Simulation summary

With RPBE, we obtain for Ru1 Te1 Zr1 (110) in F-43m a RPBE adsorption energy of C of 2.84 eV.

Calculations on monoclinic WO2 in P21/c with DFT-HSE06 yield a Heyd–Scuseria–Ernzerhof (HSE06) bulk modulus B of 283 GPa, a HSE06 shear modulus G of 135 GPa and a Young's modulus E from the HSE06 hybrid functional of 350 GPa.

With DFT-r2SCAN, we obtain for ScHfSb in P4/nmm a net spin moment of 0.0 Bohr magnetons per atom.

Calculations on Er2 Ni2 Sc1 in R-3 with DFT-r2SCAN (remark: 4f moments left out) yield a net spin moment of 0.0 Bohr magnetons per atom.

With DFT-r2SCAN, we obtain for Cu1 Ga1 Ge2 N4 in I-4 a crystal density of 6.21 g/cm3 and a signed distance to the hull of all other phases (positive above) of 69 meV atom⁻¹.

With BEEF-vdW, we obtain for Al5 O13 Ti3 in P-1 a crystal density of 3.95 g/cm3, a signed distance to the hull of all other phases (positive above) of 67 meV atom⁻¹ and a Fermi-level density of states of 0.13 per eV per atom.

With DFT-r2SCAN, we obtain for the (12-30) surface of ScNb3Mo2N6 in P-6 a specific surface energy of 2.8 J m⁻².

With DFT-r2SCAN, we obtain for O2 Ta3 (111) in P4/mmm (remark: perhaps lowered by a distortion) a specific surface energy of 1.8 J m⁻².

With DFT (LDA), we obtain for fergusonite yttrium niobate a volume of 12 Å^3/atom. Experiment gives it a volume of 12.22 Å³/atom (diffraction).

Calculations on B10 Ga1 Hg2 Sc2 Ta3 in P3m1 with DFT-r2SCAN yield an enthalpy of formation of -0.6 eV per atom.

Calculations on ScZr2TlC2S2 in R-3m with DFT-r2SCAN yield an enthalpy of formation of -1.1 eV per atom.

With r2SCAN+rVV10, we obtain for O7 Pb3 Ti2 in Pmm2 a shear modulus μ of 39 GPa and a tensile modulus of 99 GPa.

Calculations on Cl2 Hg2 O1 in P-1 with r2SCAN+D4 yield a net spin moment of 0.0 Bohr magnetons per atom.

With r2SCAN+rVV10, we obtain for As2 Ir4 Si3 Te3 (011) in P1 (remark: may be polar) a specific surface energy of 1.4 J m⁻².

Calculations on KLiMn2As2 in P4/nmm with DFT-r2SCAN yield a volume of 21 Å^3/atom.

With r2SCAN+rVV10, we obtain for pyrite-type CdS2 a bulk modulus of 71 GPa.